Q: What does PBE+D3 give for rhombohedral BaCaF4 (R-3m, rhombohedral) (+0.75% biaxial strain in the (11-20) plane) (remark: doubtful)?
A: The hole conductivity effective mass (directional harmonic mean) is 3.572 m0.

Q: What does PBE give for tetragonal PbCaSn2O6 (P4/mmm, tetragonal)?
A: The atomic volume is 14 Å^3/atom.

Task: estimate the r2SCAN result for Sr2ZrSnO6 (I4/m) (+1.5% biaxial strain in the (001) plane).
Answer: out-of-plane strain normal to (001) -0.862 %

Experimentally, PbSe (rocksalt, Fm-3m) has a smallest direct gap of 0.29 eV (300 K, direct).
Task: estimate the HSEsol result for orthorhombic lead(II) selenide (Cmcm, orthorhombic).
Answer: computed direct band gap 1.224 eV

Q: What does MACE-MPA-0 (machine-learned potential) give for SrAl2HfO6 (Imm2) (-0.8% biaxial strain in the (001) plane)?
A: The E_strain is 1.345 meV per atom and the mean biaxial stress (tension positive) is -2.579 GPa.

Q: What does PBE give for trigonal Zn4S3Se (P3m1, trigonal) (+1.5% biaxial strain in the (0001) plane)?
A: The computed bandgap is 1.7 eV.

Q: What does PBEsol give for tetragonal Zr3TiO8 (I-42m, tetragonal) (-2% biaxial strain in the (110) plane) (remark: doubtful)?
A: The average electron effective mass is 2.67 m0.

Task: estimate the LDA result for rhombohedral YInN2 (R-3m, rhombohedral).
Answer: average electron effective mass 0.20 m0

Q: What does SCAN give for BaSrTiNbO6 (F-43m)?
A: The density of states N(E) averaged over approximately EF ± 0.2 eV is 0.210 states/eV per atom.

Task: estimate the PBEsol result for tetragonal Sr2TiBiO6 (P4/mmm, tetragonal).
Answer: computed bandgap 0.0 eV

Q: What does PET-OMAD-S (machine-learned potential) give for CdZnO2 (P3m1) (-0.75% biaxial strain in the (0001) plane)?
A: The atomic volume is 14 Å^3/atom.

Task: estimate the PBEsol result for siderite (ferrous carbonate) (R-3c, rhombohedral) (spins alternating (0001) planes).
Answer: computed bandgap 0.0 eV

Q: What does PBEsol give for Na3LiS4 (P-3m1) (+1.2% biaxial strain in the (0001) plane) (remark: doubtful)?
A: The hole conductivity effective mass (directional harmonic mean) is 1.213 m0.

Task: estimate the PET-OMAD-S (machine-learned potential) result for orthorhombic Mo2RuCuAl8 (Pmm2, orthorhombic).
Answer: formation energy from the elements -0.1 eV/atom

Task: estimate the HSE06 result for rhombohedral Ga6PAs4Sb (R3, rhombohedral) (on the lattice of In6PAs4Sb).
Answer: computed bandgap 0.0 eV

Q: What does LDA give for monoclinic In3GaN4 (Pm, monoclinic)?
A: The atomic volume is 14 Å^3/atom.

Task: estimate the EAM (force field) result for hexagonal WAl5 (P6_322, hexagonal) (-0.8% uniaxial strain along [0001]).
Answer: atomic volume 17 Å^3/atom

Task: estimate the LDA result for Ba3CrN3 (P63/m) (at 5 GPa).
Answer: density of states N(E) averaged over approximately EF ± 0.4 eV 0.318 states/eV per atom

Task: estimate the PBE result for orthorhombic TmMnSi (Pnma, orthorhombic).
Answer: formation energy from the elements -0.6 eV/atom

Task: estimate the RPBE result for rhombohedral BeZn3S3Se (R3m, rhombohedral).
Answer: formation energy from the elements -0.7 eV/atom

Q: What does PET-OMat-S (machine-learned potential) give for Ti3Mo3SiGe2 (P-62m) (remark: without LO-TO splitting)?
A: The highest-frequency Γ mode without LO–TO splitting is 441 cm^-1.

Task: estimate the CHGNet 0.3.0 (machine-learned potential) result for orthorhombic FeCoPt (Imm2, orthorhombic) (+2% uniaxial strain along [010]) (remark: doubtful: it relaxed to a cell whose proportions differ from the given one's by over 8%).
Answer: E_strain 0.343 meV per atom and longitudinal stress in uniaxial tension (+) or compression (−) 0.299 GPa

Task: estimate the CHGNet 0.3.0 (machine-learned potential) result for HfTiO4 (P-4m2).
Answer: atomic volume 11 Å^3/atom

Q: What does PBE give for Ho2Mn3Si (Cmcm) (remark: 4f levels left out)?
A: The computed lowest unoccupied minus highest occupied band energy on the Brillouin-zone sampling grid (can exceed the band gap, 0 if smaller than 0.1 eV) is 0.00 eV.

Experiment gives TiO2 (rutile, P42/mnm) at ambient pressure a = 4.594 Å and a density of 4.26 g/cm³ (specific gravity).
Q: What does PBE give for rutile titania (P4_2/mnm, tetragonal) (at 3 GPa)?
A: The length of lattice vector a is 4.619 angstrom, the lattice parameter c is 2.960 angstrom, the mass density is 4.199 g/cc, the mean nearest-neighbour distance is 1.955 angstrom, the smallest first-neighbour distance of titanium is 1.955 angstrom and the longest Ti–X distance (X = first-shell neighbor) is 1.989 angstrom.

In the lab, unstrained Pr2O3 (P321) shows a volume of 15.40 Å³/atom (diffraction).
Q: What does PBE give for A-type praseodymium sesquioxide (P-3m1, trigonal) (-3% uniaxial strain along [1-100])?
A: The atomic volume is 15 Å^3/atom.

Q: What does PBE+D3(BJ) give for NbSSe (P-6m2) (P-6m2 order with 5% unlike pairs)?
A: The E_rel (reference: P-6m2 ordering, 30% unlike pairs) is -2.047 meV per atom.

Q: What does PBE give for monoclinic Pd2CoNiTi2Si2 (Pm, monoclinic)?
A: The density of states N(E) averaged over approximately EF ± 0.2 eV is 0.709 states/eV per atom.

Q: What does rev-vdW-DF2+U give for rhombohedral Sc2CrFeO6 (R3, rhombohedral)?
A: The magnetization M is 0.2 Bohr magnetons per atom.

Task: estimate the PBE result for tetragonal HfTiSi2O8 (I-4m2, tetragonal) (-1.2% biaxial strain in the (001) plane) (remark: doubtful).
Answer: average electron effective mass 3.28 m0

Q: What does SevenNet-0 (machine-learned potential) give for orthorhombic Ti3Cu2Al (Pmmn, orthorhombic) (+1.6% uniaxial strain along [010])?
A: The atomic volume is 15 Å^3/atom.

Task: estimate the PET-OMAD-S (machine-learned potential) result for a freestanding sheet of WAsBr (+0.5% biaxial strain in its plane).
Answer: lowest q = 0 optical phonon frequency ν_opt (minus sign if imaginary) 135.6 cm^-1